DFT (PBEsol) run on SiO2 (No. 141) (remark: without LO-TO splitting) finished: highest zone-center phonon frequency = 922 cm⁻¹ [lab value: SiO2 (rutile (stishovite), P42/mnm): highest zone-centre phonon 967 cm⁻¹ (Raman scattering)]
PBE+D3(BJ) run on BiSbSeTe2 (No. 11) finished: lattice constant a = 7.388 Å, lattice constant b = 4.261 Å, lattice constant c = 10.14 Å, density = 7.130 g/cm³, mean distance to the nearest neighbour = 2.902 Å, β of the conventional cell = 104.1 °
r2SCAN meta-GGA run on WO3 (P-421m), -1.2% biaxial strain in the (001) plane (remark: doubtful) finished: hole mass (harmonic mean over directions) = 1.592 m_e
DFT-LDA run on ordered HfGa0.5Al0.5 (No. 65), +2% biaxial strain parallel to (010) (remark: doubtful) finished: mean Fermi velocity = 4.331 10⁵ m/s
DFT (PBE) run on Ga2NSb (No. 156) finished: density = 5.739 g/cm³, mean distance to the nearest neighbour = 2.176 Å, lattice constant a = 3.712 Å, lattice constant c = 6.671 Å, mean distance from the Sb site to its 4 nearest neighbours = 2.651 Å
mBJ run on FeAlBi2O6 (No. 146), uniaxial [0001] strain of +1.5% (remark: not the ground state) finished: largest spin moment on one atom = 4.120 μB
MACE-MPA-0 (machine-learned potential) run on HfPtS2Se2 (Imm2) finished: formation energy = -0.80 eV per atom
SevenNet-0 (machine-learned potential) run on SnZnN2 (No. 160), at 9 GPa finished: volume = 13.2 Å³ per atom
DFT (PBEsol) run on Mo2S3Se, sheet finished: ionization potential = 5.78 eV
rev-vdW-DF2 run on SnPt3Nb3GeSi2 (No. 6) finished: calculated band gap = 0.00 eV
rigid-ion Morse (force field) run on GeSi2O6 (No. 5), +0.8% biaxial strain parallel to (001) finished: energy relative to the unstrained cell = 0.409 meV/atom, mean in-plane stress, positive in tension = 0.585 GPa
GFN1-xTB (tight binding) run on 2H-SiC (P63mc), started as wurtzite finished: energy relative to the P63mc structure = 26.67 meV/atom